PBE run on P1 W1 (space group P-6m2) finished: bulk modulus K = 241 GPa
rev-vdW-DF2 run on Mo3 S2 Te6 W1 (space group Imm2), uniaxial strain ε = -2.25% along [100] finished: energy difference ΔE with respect to the unstrained lattice = 5.727 meV per atom, tension-positive uniaxial stress = -3.471 GPa
PET-OMat-S (machine-learned potential) run on Al3 Ga1 Ni4 (space group P4/mmm) finished: Hill-averaged shear modulus GH = 65.89 GPa, isotropic Young's modulus in the Voigt–Reuss–Hill (VRH) scheme = 173.4 GPa, C11 = 196.7 GPa, C12 = 136.4 GPa, C13 = 137.3 GPa, C33 = 196.5 GPa
PBE+D3(BJ) run on S2 Ti1 (space group P-3m1), -3% isotropic strain within the (0001) plane finished: cell length a = 3.256 angstrom, cell parameter along the c axis = 5.580 angstrom, density ρ = 3.629 g/cm^3, average nearest-neighbor distance ⟨dNN⟩ = 2.387 angstrom, minimum first-shell distance around S = 2.387 angstrom, longest S–X distance (X = first-shell neighbor) = 2.387 angstrom; vs expt.: unstrained S2 Ti1 (1T, CdI2-type, P-3m1): a = 3.407, c = 5.695 Å; unstrained S2 Ti1 (P-3m1): density 3.22 g/cm³ (approximate)